DFT results

r2SCAN meta-GGA gives rhombohedral ordered Hg0.5Zn0.5Se0.5S0.5 (space group #160) a volume of 24.3 Å³ per atom. B3LYP predicts that orthorhombic ordered Mg0.5Zn0.5S (space group #33) has a volume of 22.0 Å³ per atom. Experiment gives InVO4 (Cmcm) a volume of 13.53 Å³/atom (diffraction). r2SCAN meta-GGA gives monoclinic InVO4 (space group #12) a volume of 13.8 Å³ per atom. In experiments on MnHg (Pm-3m), the volume is 18.21 Å³/atom (diffraction). revTPSS gives CsCl-type MnHg (space group Pm-3m) a volume of 17.1 Å³ per atom. r2SCAN meta-GGA gives AlSiCN (space group P3m1) a volume of 10.4 Å³ per atom. r2SCAN+rVV10 gives CdAlSbSe (space group I212121) a volume of 28.6 Å³ per atom. Experimentally, Co3 F6 O6 Sb4 (I-43m) has a volume of 14.38 Å³/atom (293 K, diffraction). r2SCAN+U+rVV10 gives rhombohedral Co3 F6 O6 Sb4 (space group #146) a volume of 14.1 Å³ per atom. PBE0 gives orthorhombic Ga1 O6 Y3 (space group #36) a volume of 13.2 Å³ per atom. r2SCAN+rVV10 predicts that monoclinic Cs2 N2 Tb6 Te7 (space group #12) has a volume of 32.6 Å³ per atom. r2SCANh predicts that orthorhombic Lu1 Rb1 Se3 Zn1 (space group #63) has a volume of 28.0 Å³ per atom. When Ga3 La1 Pd2 (P6/mmm) is measured, the volume is 18.29 Å³/atom (diffraction). r2SCAN meta-GGA predicts that hexagonal Ga3 La1 Pd2 (space group #191) has a volume of 18.3 Å³ per atom. Measurements on Pr1 Rb1 Te4 (P4/nbm) find a volume of 36.39 Å³/atom (diffraction). r2SCAN meta-GGA gives tetragonal Pr1 Rb1 Te4 (space group #125) a volume of 37.7 Å³ per atom. r2SCAN meta-GGA gives monoclinic Li1 Mg1 Mo1 O6 Y1 (space group #4) a volume of 11.1 Å³ per atom. r2SCAN meta-GGA gives rhombohedral Ba3 In2 Lu2 O9 (space group #155) a volume of 15.8 Å³ per atom. r2SCAN meta-GGA predicts that tetragonal Cu3 Zr4 (space group #139) has a volume of 18.2 Å³ per atom. optB88-vdW predicts that Na6Ag7 (space group R-3m) has a volume of 22.1 Å³ per atom. r2SCAN meta-GGA predicts that ThCu2Sn2 (space group P4/nmm) has a volume of 20.8 Å³ per atom. r2SCAN meta-GGA predicts that orthorhombic Co1 La4 Sn8 (space group #25) has a volume of 28.4 Å³ per atom. r2SCAN+rVV10 predicts that Cu3GaTe4 (space group Pmn21) has a volume of 25.6 Å³ per atom. r2SCAN meta-GGA gives rhombohedral Ba3 Ni1 O4 (space group #161) a volume of 18.5 Å³ per atom. GGA-PBEsol predicts that antiperovskite Er3TlC (space group Pm-3m) has a volume of 22.0 Å³ per atom. r2SCAN meta-GGA gives orthorhombic Ac2 Hg5 (space group #63) a volume of 28.3 Å³ per atom. r2SCAN meta-GGA gives Ba3Y2O6 (space group I4/mmm) a volume of 18.7 Å³ per atom. r2SCAN meta-GGA gives ZnTiF6 (space group R-3) a volume of 12.9 Å³ per atom.